Within HSE06, Cs2S [Pnma] is found to have a theoretical electronic band gap of 3.3 eV.
triclinic BiPSeS3 [P-1] was studied in HSE06, where its theoretical electronic band gap equals 2.5 eV.
Within HSE06, trigonal Pb3TeSe2 [P-3m1] is found to have a theoretical electronic band gap of 0.9 eV.
Within HSE06, cubic TaTl3S4 [I-43m] is found to have a theoretical electronic band gap of 3.3 eV. As measured, it has a band gap of 2.7 eV (optical absorption edge).
tetragonal GaLiKCsF6 [P4/nmm] was studied in HSE06, where its theoretical electronic band gap equals 8.6 eV.
PdSe2 [C2/c] was studied in HSE06, where its theoretical electronic band gap equals 0.0 eV. Measurements on PdSe2 (layered pentagonal, Pbca) find a band gap of 0.5 eV (optical transmission and reflection).
Within HSE06, rhombohedral Os3Ti2Sb2 [R3m] is found to have a theoretical electronic band gap of 1.3 eV.
Within r2SCAN+rVV10, hexagonal TiCsI3 [P6_3/mmc] is found to have a theoretical electronic band gap of 0.8 eV.
α-Bi2O5Se was studied in HSE06, where its theoretical electronic band gap equals 4.2 eV.
AgAuI2 [C2] was studied in HSE06, where its theoretical electronic band gap equals 2.7 eV.
LaAgCdP2 [P3m1] was studied in HSE06, where its theoretical electronic band gap equals 1.2 eV.
hexagonal Rb2Se2 [P-62m] was studied in HSE06, where its theoretical electronic band gap equals 1.9 eV.
monoclinic uranyl metaborate [C2] was studied in HSE06, where its theoretical electronic band gap equals 4.8 eV.
Within HSE06, rhombohedral Ti2BaRaO6 [R3m] is found to have a theoretical electronic band gap of 4.2 eV.
TlAl3(BO3)4 [R32] was studied in r²SCAN, where its theoretical electronic band gap equals 2.0 eV.
CsInSe2 [I4/mcm] was studied in r2SCAN+rVV10, where its theoretical electronic band gap equals 2.2 eV. Experimentally, CsInSe2 (phase not stated) has a band gap of 2.81 eV.
Within DD-r2SCANH with spin-orbit coupling, tetragonal lead titanium oxide [P4mm] is found to have a theoretical electronic band gap of 3.4 eV.
Within HSE06, tetragonal aluminium antimonate [I4_1md] is found to have a theoretical electronic band gap of 3.6 eV.
Within GW (G0W0 from r2SCAN), ZnInGaTe4 [I-4] (start: r²SCAN) is found to have a theoretical electronic band gap of 1.7 eV.
Within HSE06, monoclinic lithium scandium diphosphate [C2] is found to have a theoretical electronic band gap of 7.1 eV.
orthorhombic SbAsO4 [Pnma] was studied in HSE06, where its theoretical electronic band gap equals 4.6 eV.
monoclinic NaPS2 [P2_1/m] was studied in HSE06+D3, where its theoretical electronic band gap equals 0.4 eV.
Within HSE06+D3, trigonal ZrSeS [P3m1] is found to have a theoretical electronic band gap of 1.1 eV. In experiments on ZrSeS (alloy, P-3m1), the band gap is 1.32 eV (optical absorption).
tetragonal cadmium germanium nitride [P4_12_12] was studied in GW (G0W0 from r2SCAN), where its theoretical electronic band gap equals 2.1 eV.